Simulation summary

Within r2SCAN meta-GGA, K2NaMn2O4 (potassium sodium manganese oxide) [Fddd] is found to have a largest atomic spin magnetic moment of 4.100 μ_B.
EuOs4Sb12 (europium osmium antimonide) [Im-3] (ε_[111] = +3%, uniaxial) was studied in DFT (PBE), where its largest atomic spin magnetic moment equals 6.809 μ_B, its ΔE vs. the undeformed cell equals 6.971 meV/atom and its uniaxial stress (tension positive) equals 3.127 GPa.
Within DFT (PBEsol), the Pr-Au-Al compound PrAu2Al2 [P4/nmm] (biaxially strained by -1.5% in the (110) plane) is found to have a largest atomic spin magnetic moment of 2.014 μ_B and a ⟨σ∥⟩ (tension positive) of -2.315 GPa.
Within r2SCAN meta-GGA, Mn3VTaO9 [P21] is found to have a largest atomic spin magnetic moment of 4.260 μ_B.
Within DFT (PBE), Mn4CoNi3Ge4 (manganese cobalt nickel germanide) [Pm] is found to have a largest atomic spin magnetic moment of 3.020 μ_B.
A two-dimensional (2D) nanosheet of CrOCl was studied in revPBE, where its largest atomic spin magnetic moment equals 2.614 μ_B.
Co3Te4 (cobalt telluride) [Fd-3m] was studied in DFT (PBEsol), where its largest atomic spin magnetic moment equals 0.001 μ_B.
VNbO4 [Pbcn] was studied in SCAN, where its largest atomic spin magnetic moment equals 1.716 μ_B.
the Ta-W-Fe compound TaW2Fe9 [R-3m] was studied in DFT (PBE), where its largest atomic spin magnetic moment equals 0.970 μ_B.
SrMnNi2Au2 [Pnma] was studied in DFT (PBE), where its largest atomic spin magnetic moment equals 3.540 μ_B.
MnNiPO5 [C2/c] was studied in PBE+U, where its largest atomic spin magnetic moment equals 3.920 μ_B.
A sheet of MnPS3 (on the lattice of MnPSe3) was studied in HSE06 hybrid DFT, where its largest atomic spin magnetic moment equals 4.500 μ_B.
Within r2SCAN meta-GGA, perovskite LaNiO3 [R-3c] is found to have a largest atomic spin magnetic moment of 1.030 μ_B.
La2ScFeO6 [P4/mmm] was studied in TPSS (remark: doubtful), where its largest atomic spin magnetic moment equals 2.093 μ_B.
A sheet of MnBr2 (+1% biaxial strain in its plane) was studied in r2SCAN meta-GGA, where its largest atomic spin magnetic moment equals 4.533 μ_B, its ΔE vs. the undeformed cell equals 1.211 meV/atom and its mean in-plane stress (σxx + σyy)/2 (negative in compression) equals 0.440 N/m.
NaVSe2 (sodium vanadium selenide) [R-3m] was studied in r2SCAN meta-GGA, where its largest atomic spin magnetic moment equals 1.909 μ_B.
La3YMn2O8 (lanthanum yttrium manganese oxide) [P4mm] was studied in r2SCAN meta-GGA, where its largest atomic spin magnetic moment equals 4.330 μ_B.
AgCuV2O6 (silver copper vanadium oxide) [Cmcm] was studied in PBE+U, where its largest atomic spin magnetic moment equals 0.660 μ_B.
Within PBE+U, Gd4Os7Ge6 (gadolinium osmium germanide) [Im-3m] is found to have a largest atomic spin magnetic moment of 6.880 μ_B.
Experiment gives Sr2YRuO6 (ordered perovskite) an ordered moment of 1.85 μB (for Ru, bulk, Type I antiferromagnetic). Within AM05, Sr2YRuO6 [R-3] is found to have a largest atomic spin magnetic moment of 1.849 μ_B.
Sr2MnSi2O7 [P-421m] was studied in PBE+U, where its largest atomic spin magnetic moment equals 4.590 μ_B.
Within r2SCAN meta-GGA, Ni-diopside (CaNiSi2O6) (ε_[001] = -1%, uniaxial) is found to have a largest atomic spin magnetic moment of 1.712 μ_B.
In experiments on unstrained NaNiO2 (monoclinic Jahn-Teller distorted layered structure, C2/m), the ordered moment is 1 μB (powder, for Ni, neutron diffraction). monoclinic NaNiO2 (biaxially strained by -1.2% in the (001) plane) was studied in r2SCAN meta-GGA, where its largest atomic spin magnetic moment equals 0.838 μ_B, its ΔE vs. the undeformed cell equals 2.988 meV/atom and its ⟨σ∥⟩ (tension positive) equals -3.999 GPa.
Measurements on unstrained MnTiO3 (R-3) find an ordered moment of 4.529 μB (for Mn, 5 K, neutron powder diffraction). Within PW91, MnTiO3-I (ε_[0001] = +2%, uniaxial) is found to have a largest atomic spin magnetic moment of 4.223 μ_B.